DFT results

Formula	Symmetry	System	Method	Remark	Result	measured
orthorhombic BaCu2Si	Pmmn	-	HSE06	without LO-TO splitting	maximum zone-center phonon frequency (no LO-TO splitting) 289 cm^-1	-
InAl3Ga3P4Sb3	Cm	+3% biaxial strain in the (001) plane, other dimensions held	SevenNet-0+D3(BJ) (machine-learned potential)	-	strain energy 17.71 meV per atom; average in-plane stress (tensile positive) 3.653 GPa	-
hexagonal Ba3B2Hf3O12	P-62m	-	HSE06+BSE	-	binding energy of the lowest zero-momentum exciton 0.696 eV; n(589 nm) with excitonic effects 1.939	-
beta-elemental tin	I4_1/amd	biaxial ε∥ = +2.4%, (100) plane	r2SCAN+D3(BJ)-ATM	-	volume per atom 27.5 Å3/atom	unstrained Sn (I41/amd): volume 27.06 Å³/atom (298 K, diffraction)
monoclinic GaAlB2As3P	Pm	-	PBEsol	-	HV (empirical estimate) 9.928 GPa; longitudinal acoustic velocity (polycrystalline average) 6.418 km/s; transverse wave speed cT in a polycrystalline solid 3.842 km/s; θD from the mean sound velocity 488.1 K	-
tetragonal Li2ScAlO4	I-42m	-	r2SCAN	-	mass per unit volume 2.872 g/cc; mean NN distance 1.849 Å; length of lattice vector a 4.553 Å; c 8.358 Å; avg. NN distance at the Sc site (8 neighbors) 2.546 Å	-
tetragonal RbAgSe	P4/nmm	-	HSE06	-	highest zone-center phonon frequency of the computed cell 135.8 cm^-1	-
Mo2GaC MAX phase	P6_3/mmc	biaxial ε∥ = +1%, (0001) plane	MACE-MPA-0 (machine-learned potential)	-	volume per atom 13.4 Å3/atom	-
hexagonal Ag3AlB8	P6/mmm	-	MACE-MPA-0 (machine-learned potential)	-	softest optical mode frequency at q = 0 (negative if unstable) -73.28 cm^-1	-
monoclinic Zn3Ga3SbAs2S3	Cm	-	SCAN+rVV10	doubtful: it includes the strain energy of another functional's geometry	heat of formation -0.55 eV atom⁻¹	-
CoSnO2	P63/mmc	on the lattice of CrSnO2	PET-OMat-S (machine-learned potential)	without LO-TO splitting	maximum zone-center phonon frequency (no LO-TO splitting) 475 cm^-1	-
hexagonal RbAlPH	P6_3mc	-	r2SCAN	-	softest optical mode frequency at q = 0 (negative if unstable) 63.37 cm^-1	-